DFT results

According to PBEsol+D3(BJ), Ga$_2$AlBAs$_4$ (Pm, No. 6) has a formation energy of -0.1 eV/atom.
At the PET-OMat-S (machine-learned potential) level, MnFe$_2$Ni$_3$ (Pmmm, No. 47) shows a formation energy of 0.0 eV/atom.
At the GGA-PBEsol level, YSc$_3$Al$_2$N$_6$ (P3m1, No. 156) (remark: doubtful: it includes the strain energy of another functional's geometry) shows a formation energy of -1.7 eV/atom.
According to SCAN, rock-salt MgSe (remark: doubtful: it includes the strain energy of another functional's geometry) has a formation energy of -1.4 eV/atom. In experiments on MgSe (Fm-3m), the formation enthalpy is -272 kJ/mol (NaCl type (B1), 298 K).
According to r²SCAN, Zr$_3$GeO$_8$ (I$\bar{4}$2m, No. 121) (remark: doubtful: it includes the strain energy of another functional's geometry) has a formation energy of -3.3 eV/atom.
According to PET-OMat-S (machine-learned potential), TaZrS$_4$ (P2/m, No. 10) (remark: doubtful: it includes the strain energy of another functional's geometry) has a formation energy of -1.3 eV/atom.
At the PET-MAD-S 1.6 (machine-learned potential) level, Cd$_2$PI (P3m1, No. 156) shows a formation energy of -0.4 eV/atom.
According to PET-OMat-S (machine-learned potential), MnFe$_2$Co$_2$ (C2/m, No. 12) has a formation energy of 0.0 eV/atom.
At the LDA level, L12 LaPb$_3$ (Pm$\bar{3}$m, No. 221) shows a formation energy of -0.5 eV/atom. In the lab, LaPb3 (Pm-3m) shows a formation enthalpy of -229.3 kJ/mol (300 K, direct isoperibol calorimetry).
According to PET-OMAD-S (machine-learned potential), zinc-blende AlSb has a formation energy of -0.1 eV/atom. In experiments on it, the formation enthalpy is -50.4 kJ/mol (298 K).
According to GGA-PBE, ordered Ba$_{0.5}$Ca$_{0.5}$WO$_4$ (I$\bar{4}$, No. 82) has a formation energy of -2.7 eV/atom.
According to PET-MAD-S 1.6+D3(BJ) (machine-learned potential), an ultrathin sheet of ZnBi$_2$Se$_4$ (R$\bar{3}$m, No. 166) (layer count 1) has a formation energy of -0.4 eV/atom.